{"compound": "Hf3GeB5", "space_group": "#187", "method": "PBE", "volume [Å³/atom]": 12}
{"compound": "Lu5Ge3", "space_group": "#193", "method": "r²SCAN", "density [g/cm³]": 9.96, "energy above competing phases [meV/atom]": -65, "cohesive energy [eV/atom]": 5.03, "states at Fermi level [per eV per atom]": 0.43}
{"compound": "Fe5V3O12", "space_group": "#5", "method": "r2SCAN+U", "largest atomic moment [μB]": 3.86, "magnetisation [T]": 0.16, "lead of parallel spins over the best other order [meV per magnetic atom]": -47.9}
{"compound": "K2NiBrCl4", "space_group": "#123", "method": "r2SCAN+U+rVV10", "density [g/cm³]": 2.68}
{"compound": "CsTlO2", "space_group": "#166", "method": "HSE06+D3", "net moment [μB/atom]": 0.0}
{"compound": "Rb2CrVCl6", "space_group": "#12", "method": "r2SCAN+U+rVV10", "energy of formation [eV/atom]": -1.8}
{"compound": "RbAc2CuSe4", "space_group": "#63", "method": "r2SCAN+rVV10", "volume [Å³/atom]": 31}
{"compound": "RaBa2Sb2", "space_group": "#164", "system": "species: Sb, start: crystal", "method": "r²SCAN", "mass that the first step gives off as Sb [%]": 4.1}
{"compound": "Na2(NH3)H2", "space_group": "Cm", "method": "r2SCAN+rVV10", "net moment [μB/atom]": 0.0}
{"compound": "Tl3NbTe4", "space_group": "#217", "method": "the Wannier-Mott model (on r2SCAN's masses and permittivity)", "remark": "by the Wannier-Mott model", "calculated binding energy of the exciton that the optical gap counts [eV]": 0.04}
{"compound": "Cu2MoO4", "space_group": "#15", "method": "r2SCAN+rVV10", "density [g/cm³]": 5.62, "energy above competing phases [meV/atom]": 39, "cohesive energy [eV/atom]": 5.08}
{"compound": "In4SbP3", "space_group": "#115", "method": "HSE06", "calculated least direct gap [eV]": 0.49}
{"compound": "Co2WCl7", "space_group": "#13", "system": "element: W", "method": "PBEsol+U+V (U and V by linear response)", "largest moment of an atom by PBEsol+U+V [μB]": 2.69}
{"compound": "Pb2CrOsO6", "space_group": "#148", "method": "r²SCAN", "energy of formation [eV/atom]": -1.5}
{"compound": "CsFe4As3P", "space_group": "#38", "method": "r²SCAN", "density [g/cm³]": 4.25, "energy above competing phases [meV/atom]": 88, "cohesive energy [eV/atom]": 3.73, "states at Fermi level [per eV per atom]": 0.31}
{"compound": "Mg2Ni5CuB", "space_group": "#107", "method": "r²SCAN", "volume [Å³/atom]": 11}
{"compound": "Fe3VO6", "space_group": "P-1", "method": "r2SCAN+U", "largest atomic moment [μB]": 3.91, "magnetisation [T]": 0.00, "lead of parallel spins over the best other order [meV per magnetic atom]": -195.9}
{"compound": "Co2MnO5", "space_group": "#15", "method": "PBE", "energy of formation [eV/atom]": -1.2}
{"compound": "2H-MoS2", "method": "r2SCAN+rVV10", "density [g/cm³]": 4.90, "energy above competing phases [meV/atom]": -259, "cohesive energy [eV/atom]": 5.04, "measured": "density 5060 kg/m³ (hexagonal, 298 K), cohesive energy 5.13 eV per atom (heats of formation)"}
{"compound": "Rb2MgSiS4", "space_group": "#122", "method": "HSE06", "calculated band gap [eV]": 3.4}
{"compound": "γ-Ti3O5", "space_group": "#15", "method": "r2SCAN+U", "calculated least direct gap [eV]": 0.10, "measured": "Ti3O5 (C2/m): band gap 0.3 eV (single crystal, 295 K, onset of optical conductivity from polarized reflectivity)"}
{"compound": "Ba3PBr3", "space_group": "#11", "method": "r²SCAN", "shear modulus [GPa]": 12, "Young's modulus [GPa]": 31}
{"compound": "Ni2CuAl", "space_group": "#225", "method": "r²SCAN", "volume [Å³/atom]": 11}
{"compound": "LaCeSb", "space_group": "#139", "method": "PBE", "density [g/cm³]": 7.17, "energy above competing phases [meV/atom]": -35, "cohesive energy [eV/atom]": 4.65, "states at Fermi level [per eV per atom]": 1.65}